DFT results

Compound  Symmetry  Case  Method  Remark  Electron affinity [eV]  measured
tungsten disulfide  P63/mmc, No. 194  sheet, 1 layer  DFT (PBE)  -  3.60  WS2 (R3m): electron affinity = 3.62 eV (film, 1 layer, inverse photoemission with UPS)
Bi1 Sb1 Se2 Te1  R3m, No. 160  sheet, 1 layer  HSE06 hybrid DFT  doubtful  4.54  -
B1 silver chloride  -  (110) surface plane, 9.6 Å film  rSCAN  -  4.33  AgCl (Fm-3m): electron affinity = 3 eV
zinc telluride  P6422, No. 181  (11-20) surface plane, 7.8 Å film  DFT (PBEsol)  -  3.81  ZnTe (zincblende, F-43m): electron affinity = 3.53 eV